Crystal & Space group & Method & Bulk modulus [GPa] & lab value \\
\hline
Ag2Co2F7 & I4_1/amd, #141 & r²SCAN+U & 94 & - \\
La2AlTe & Cmcm, #63 & r²SCAN+rVV10 & 55 & - \\
MnFeCo6 & Amm2, #38 & r2SCAN & 191 & - \\
NbCrB4 & P6/mmm, #191 & r2SCAN & 251 & - \\
Li4MnSn2Se7 & Cc, #9 & r²SCAN+rVV10 & 33 & - \\
InZr3N2 & P6_3/mmc, #194 & r2SCAN & 169 & - \\
Ba6Bi2Al12O27 & R3, #146 & r2SCAN & 88 & - \\
Tl2O3 & R-3c & r2SCAN & 130 & Tl2O3 (cubic bixbyite-type, Ia-3): bulk modulus 156 GPa (300 K, high-pressure angle-dispersive powder XRD) \\
KV2SbO8 & Pnma & r2SCAN & 37 & - \\
Ti2Si & P-62m & r2SCAN & 147 & - \\
HfZr2Cu3Al3 & Amm2 & r2SCAN & 136 & - \\
La4FeGa3O12 & P-1 & r²SCAN+U & 179 & - \\
SrVNiAs2 & I-4m2, #119 & r2SCAN & 70 & - \\
CaPd3Si2 & Imma & r2SCAN & 130 & - \\
MnS3O9 & Cc & r²SCAN+U & 18 & - \\
La12Cr5C15 & P-62m & r2SCAN & 100 & - \\
Sr3Ca2Mg4 & P-3m1, #164 & r2SCAN & 20 & - \\
Nb2Cr3Si & P6_3/mmc, #194 & r2SCAN & 240 & - \\
BaAgSb & P6_3/mmc, #194 & r²SCAN+rVV10 & 46 & - \\
Sc2Ni2Rh4P & I4/mmm, #139 & r2SCAN & 189 & - \\
TiCoIrGa & F-43m, #216 & r2SCAN & 211 & - \\
VCr3Pd12 & P4/mmm, #123 & r2SCAN & 171 & - \\
SrTaO2N & Cc, #9 & r2SCAN & 163 & - \\
ZrNbAl2 & Pnma, #62 & r2SCAN & 122 & - \\